InLi in R-3m, no. 166 was studied in PBEsol+SOC, where its density of states N(E) averaged over approximately E<sub>F</sub> ± 0.2 eV equals 0.470 states/eV per atom and its relative energy E<sub>rel</sub> (reference: Fd-3m structure) equals 108.1 meV/atom.
NiZnSb<sub>2</sub> in P-3m1, no. 164 (lattice fixed to that of AuNiSb<sub>2</sub>) was studied in GGA-PBEsol, where its density of states N(E) averaged over approximately E<sub>F</sub> ± 0.2 eV equals 0.430 states/eV per atom and its mean carrier speed at the Fermi energy equals 5.999 10⁵ m/s.
Si4CSn3 in Pm (+2.4% uniaxial strain along [100], other dimensions held) was studied in DFT-LDA, where its density of states N(E) averaged over approximately E<sub>F</sub> ± 0.2 eV equals 0.229 states/eV per atom.
Within vdW-DF-cx, Hf<sub>2</sub>CN in R-3m, no. 166 (uniaxial strain ε = +3% along [0001]) is found to have a density of states N(E) averaged over approximately E<sub>F</sub> ± 0.2 eV of 0.230 states/eV per atom and a mean carrier speed at the Fermi energy of 9.011 10⁵ m/s.
Within GGA-PBEsol, Ga3AgSn in R3m is found to have a density of states N(E) averaged over approximately E<sub>F</sub> ± 0.2 eV of 0.356 states/eV per atom.
Within r2SCAN meta-GGA, NbZrHf<sub>2</sub>N<sub>4</sub> in Cmmm, no. 65 (uniaxial strain ε = -4.5% along [001]) is found to have a density of states N(E) averaged over approximately E<sub>F</sub> ± 0.2 eV of 0.332 states/eV per atom, an energy relative to the unstrained structure of 28.80 meV/atom and a longitudinal stress in uniaxial tension (+) or compression (−) of -17.96 GPa.
Mo<sub>3</sub>Nb<sub>3</sub>C<sub>4</sub> in P4mm, no. 99 (+1.6% biaxial strain parallel to (001)) was studied in GGA-PBEsol, where its density of states N(E) averaged over approximately E<sub>F</sub> ± 0.2 eV equals 0.466 states/eV per atom, its energy relative to the unstrained structure equals 11.22 meV/atom and its avg. in-plane stress (+ = tension) equals 9.249 GPa.
Within r2SCAN meta-GGA, titanium monosilicide (TiSi) in Cmmm, no. 65 is found to have a density of states N(E) averaged over approximately E<sub>F</sub> ± 0.2 eV of 0.542 states/eV per atom.
Fe<sub>2</sub>RuBiO<sub>6</sub> in R3, no. 146 was studied in AM05, where its density of states N(E) averaged over approximately E<sub>F</sub> ± 0.2 eV equals 0.519 states/eV per atom, its spin polarization near the Fermi level equals -82.53 % and its highest spin magnetic moment among all atomic sites equals 3.367 μB.
FeAl in Pm-3m (-0.8% biaxial strain in the (001) plane) was studied in DFT-LDA, where its density of states N(E) averaged over approximately E<sub>F</sub> ± 0.2 eV equals 1.005 states/eV per atom, its mean carrier speed at the Fermi energy equals 3.353 10⁵ m/s, its spin polarization near the Fermi level equals -72.61 %, its highest spin magnetic moment among all atomic sites equals 0.746 μB, its energy relative to the unstrained structure equals 1.431 meV/atom and its avg. in-plane stress (+ = tension) equals -2.496 GPa. In the lab, unstrained FeAl (Pm-3m) shows an ordered moment of 0 μB (for Fe).
TiTaCN in R3m was studied in GGA-PBE, where its density of states N(E) averaged over approximately E<sub>F</sub> ± 0.2 eV equals 0.321 states/eV per atom and its mean carrier speed at the Fermi energy equals 6.965 10⁵ m/s.
Within DFT-LDA, Ti<sub>3</sub>PtSiGe<sub>3</sub> in Pm, no. 6 (lattice fixed to that of PtNi<sub>3</sub>SiGe<sub>3</sub>) is found to have a density of states N(E) averaged over approximately E<sub>F</sub> ± 0.2 eV of 0.725 states/eV per atom.
AgCaGe in P-62m, no. 189 ((0001) biaxial strain, ε<sub>∥</sub> = +1.5%, ε<sub>⊥</sub> = 0) was studied in GGA-PBEsol, where its density of states N(E) averaged over approximately E<sub>F</sub> ± 0.2 eV equals 0.546 states/eV per atom, its energy relative to the unstrained structure equals 3.858 meV/atom and its avg. in-plane stress (+ = tension) equals 2.093 GPa.
β-Sn in I41/amd (-0.5% biaxial strain in the (110) plane) was studied in GGA-PBEsol, where its density of states N(E) averaged over approximately E<sub>F</sub> ± 0.2 eV equals 0.468 states/eV per atom, its mean carrier speed at the Fermi energy equals 12.92 10⁵ m/s, its energy relative to the unstrained structure equals 0.428 meV/atom and its avg. in-plane stress (+ = tension) equals -0.523 GPa.
Within GGA-PBE, CaLa2HfZn4 in R-3m (+2% uniaxial strain along [0001], other dimensions held) is found to have a density of states N(E) averaged over approximately E<sub>F</sub> ± 0.2 eV of 0.981 states/eV per atom, an energy relative to the unstrained structure of 2.798 meV/atom and a longitudinal stress in uniaxial tension (+) or compression (−) of 1.808 GPa.
Within r2SCAN meta-GGA, NbAg in P4/mmm (on the lattice of NbRu) is found to have a density of states N(E) averaged over approximately E<sub>F</sub> ± 0.2 eV of 0.904 states/eV per atom, a single-crystal elastic constant C11 of 213.9 GPa, a single-crystal elastic constant C12 of 234.3 GPa, a single-crystal elastic constant C13 of 315.3 GPa, a single-crystal elastic constant C33 of 231.5 GPa and a single-crystal elastic constant C44 of 120.2 GPa.
Within GGA-PBEsol, Y<sub>2</sub>Sr<sub>2</sub>CP<sub>2</sub> in P-6m2, no. 187 (uniaxial strain ε = -1.5% along [1-100]) is found to have a density of states N(E) averaged over approximately E<sub>F</sub> ± 0.2 eV of 0.211 states/eV per atom, an energy relative to the unstrained structure of 0.967 meV/atom and a longitudinal stress in uniaxial tension (+) or compression (−) of -0.710 GPa.
Within r2SCAN meta-GGA, NiAs-type molybdenum mononitride in P6<sub>3</sub>/mmc, no. 194 (uniaxial strain ε = +1.5% along [1-100]) is found to have a density of states N(E) averaged over approximately E<sub>F</sub> ± 0.2 eV of 0.444 states/eV per atom and a mean carrier speed at the Fermi energy of 7.242 10⁵ m/s.
Within GGA-PBEsol, Co<sub>6</sub>WTa in P-6m2, no. 187 (-3.6% biaxial strain parallel to (11-20)) is found to have a density of states N(E) averaged over approximately E<sub>F</sub> ± 0.2 eV of 0.889 states/eV per atom and an energy relative to the unstrained structure of 54.88 meV/atom.
Bi<sub>3</sub>Hg in Pm-3m, no. 221 was studied in GGA-PBE, where its density of states N(E) averaged over approximately E<sub>F</sub> ± 0.2 eV equals 0.639 states/eV per atom.
Ti<sub>5</sub>C<sub>2</sub>N<sub>3</sub> in R-3m, no. 166 (-1% biaxial strain parallel to (0001)) was studied in GGA-PBEsol, where its density of states N(E) averaged over approximately E<sub>F</sub> ± 0.2 eV equals 0.282 states/eV per atom, its energy relative to the unstrained structure equals 3.879 meV/atom and its avg. in-plane stress (+ = tension) equals -6.403 GPa.
Within GGA-PBEsol, TiTaSi4 in F222 is found to have a density of states N(E) averaged over approximately E<sub>F</sub> ± 0.2 eV of 0.261 states/eV per atom.
InNi<sub>2</sub>Sb in P2<sub>1</sub>, no. 4 (pressurized to 12 GPa) was studied in DFT-LDA, where its density of states N(E) averaged over approximately E<sub>F</sub> ± 0.2 eV equals 0.405 states/eV per atom.
Within GGA-PBEsol, stannite copper manganese tin sulfide in I-42m, no. 121 (+1.5% biaxial strain parallel to (001)) is found to have a density of states N(E) averaged over approximately E<sub>F</sub> ± 0.2 eV of 0.166 states/eV per atom, a spin polarization near the Fermi level of 26.01 %, a highest spin magnetic moment among all atomic sites of 3.793 μB, an energy relative to the unstrained structure of 2.141 meV/atom and an avg. in-plane stress (+ = tension) of 1.163 GPa. In the lab, Cu2MnSnS4 (I-42m) shows an ordered moment of 4.28 μB (for Mn, at 2 K, by neutron diffraction, on a single crystal).